DFT results

[HSE06] orthorhombic LiBeB2N3 (Cmcm): calculated direct gap E_g^dir = 4.79 eV
[G0W0 with the Bethe-Salpeter equation (from r2SCAN)] triclinic Li2B5N5(BH4)2 (P1): calculated optical energy gap from BSE on top of G0W0 = 5.98 eV, energy of the lowest-lying direct excitonic state at the G₀W₀+BSE level = 5.98 eV, calculated excitonic binding energy entering the optical bandgap = 1.05 eV
[r²SCAN] tetragonal Ca2Cu (I4/mmm): E_form = -0.01 eV per atom
[r²SCAN] spinel CuCo2S4: relative spread of the superconducting gap Δ_k across the Fermi surface in r2SCAN = 15 %, r2SCAN superconducting coherence length in the clean limit = 105 nm, λ_L (clean limit) = 95 nm, λ_ep⟨(ħω)²⟩ with the r²SCAN functional = 430 meV², logarithmic moment ω_log of the Eliashberg spectral function at the r2SCAN level = 22.0 meV
[r²SCAN] tetragonal Nb3Ge2 (P4/mbm): average volume per atom = 16.7 Å^3/atom
[a constant relaxation time in r2SCAN with spin-orbit coupling] trigonal Li3YBi2 (P-3m1), temperature: 300: Seebeck coefficient α (no doping, 300 K) = -20 μV/K
[HSE06] ErScO3 (R-3) (remark: 4f levels left out): calculated energy band gap = 6.34 eV
[r²SCAN] tetragonal Sr4BiSbO (I4mm): static k value = 17.9
[r²SCAN] Li3YBi2Se2S4 (P-3m1): average volume per atom = 22.0 Å^3/atom
[r²SCAN] monoclinic TlCrGeS4 (P2/m): average volume per atom = 23.1 Å^3/atom
[GW (G₀W₀@r2SCAN)] rhombohedral LuZnPO (R-3m): calculated energy band gap = 1.88 eV
[r2SCAN+rVV10] Cs3KHBr5 (P4mm): average volume per atom = 35.4 Å^3/atom
[isotropic Eliashberg theory in PBEsol] cubic Y3CdO (Pm-3m): superconducting transition temperature from isotropic Eliashberg theory = 0.0 K
[PBE] hexagonal Fe3GeTe2 (P6_3/mmc): density = 6.75 g cm⁻³, energy relative to the most stable decomposition products = 21 meV per atom, cohesive energy per atom = 4.01 eV per atom, N(E_F) = 0.54 per eV per atom; vs experiment: density = 7.3 g/cm³ (hexagonal, calculated from X-ray cell)
[PET-OMat] rhombohedral Cr3Ti2CN4 (R-3m): (∂P/∂T)_V at 300 K (MLIP) = 2.15 MPa/K
[PBEsol] Zr3Nb4Zn (P4/mmm): logarithmically averaged phonon energy ħω_log = 14.7 meV, λ_L (clean limit) = 57 nm, clean-limit coherence length = 30 nm, relative spread of the superconducting gap Δ_k across the Fermi surface = 39 %, electron–phonon coupling constant times mean square phonon energy = 266 meV²
[r²SCAN] monoclinic Ba(SCN)2 (C2/m): E_form = -0.55 eV per atom
[r2SCAN+rVV10] monoclinic Cs3Cu4Se4 (Pm): E_form = -0.69 eV per atom
[HSE06] tetragonal InPS4 (I-4): calculated energy band gap = 3.49 eV; vs experiment: band gap = 3.44 eV
[r2SCAN+rVV10] monoclinic MgSiO2(OH)2 (P2_1/c): E_form = -2.24 eV per atom
[r²SCAN] tetragonal Cs2LuF5 (I-4m2): magnetic moment = 0.00 μB per atom
[r²SCAN] trigonal PdZrSe2 (P3m1): magnetic moment = 0.00 μB per atom
[PBEsol] SrCaPt (Pnma): E_form = -0.69 eV per atom
[r2SCAN+rVV10] La2Tl2Te (P63/mmc): E_form = -1.03 eV per atom